With DFT-LDA, we obtain for Mg₂C in No. 225 a volume of 12.8 Å3/atom. Calculations on Ta4NiCo in I422 with r²SCAN yield a volume of 15.4 Å3/atom. With MACE-MPA-0 (machine-learned potential), we obtain for layered perovskite Sr₂Nb₂O₇ in No. 36 a volume of 14.5 Å3/atom. In the lab, it shows a volume of 13.58 Å³/atom (diffraction). With BLYP+D3, we obtain for CaInP in P3m1 a volume of 26.4 Å3/atom. With HSE, we obtain for YScAg₄ in No. 12 (+0.5% biaxial strain in the (010) plane) a volume of 20.3 Å3/atom. With r²SCAN, we obtain for Pb2Ge3Si3 in Amm2 a volume of 25.7 Å3/atom. With r²SCAN, we obtain for Mg₃Zn₄Se₇ in No. 146 a volume of 24.2 Å3/atom. With r²SCAN, we obtain for Sr₄ZnS₅ in No. 139 a volume of 25.7 Å3/atom. Calculations on CdB₂O₄ in No. 66 with DFT-LDA yield a volume of 9.2 Å3/atom. With r²SCAN, we obtain for Ti₂Rh in No. 139 (+1% biaxial strain in the (100) plane) a volume of 15.4 Å3/atom. Calculations on SrZnO2 in Cmcm with HISS yield a volume of 13.6 Å3/atom. Measurements on SrZnO2 (Pnma) find a volume of 13.90 Å³/atom (diffraction). Calculations on CuAu-ordered CuInSe₂ (+1.5% biaxial strain in the (001) plane) with GGA-PBEsol yield a volume of 24.4 Å3/atom. Measurements on unstrained CuInSe2 (I-42d) find a volume of 24.30 Å³/atom (293 K, diffraction). With AM05, we obtain for MoNiCu in I4mm a volume of 12.3 Å3/atom. With AM05, we obtain for Nb₆PtAl in No. 200 a volume of 17.1 Å3/atom. With r²SCAN, we obtain for ordered Mg₀.₅Cd₀.₂₅Zn₀.₂₅Se in No. 111 a volume of 26.0 Å3/atom. With WC, we obtain for MgGa₂SnN₄ in No. 121 a volume of 12.8 Å3/atom. With rMS-RPBEl, we obtain for SnGe₄Si in No. 44 (at 3 GPa) a volume of 23.6 Å3/atom. With SevenNet-l3i5 (machine-learned potential), we obtain for TiCu₃Zn₄ in No. 123 (remark: doubtful: it relaxed to a cell whose proportions differ from the given one's by over 8%) a volume of 13.9 Å3/atom. With r2SCAN+SOC, we obtain for Mg₃TaN₃ in No. 63 (+1% biaxial strain in the (100) plane) a volume of 13.2 Å3/atom. Calculations on BaIrPdO₆ in No. 149 (-2.4% biaxial strain in the (0001) plane) with GGA-PBEsol yield a volume of 14.6 Å3/atom. With GGA-PBEsol, we obtain for BeZnGe2N4 in I-4 a volume of 10.2 Å3/atom. Calculations on ordered Ti₂Si₀.₅Sn₀.₅ in No. 12 with GGA-PBEsol yield a volume of 16.4 Å3/atom. Calculations on HfIrPtAu in No. 47 with r²SCAN yield a volume of 16.3 Å3/atom. With HSE, we obtain for K₂NaP in No. 216 a volume of 27.1 Å3/atom.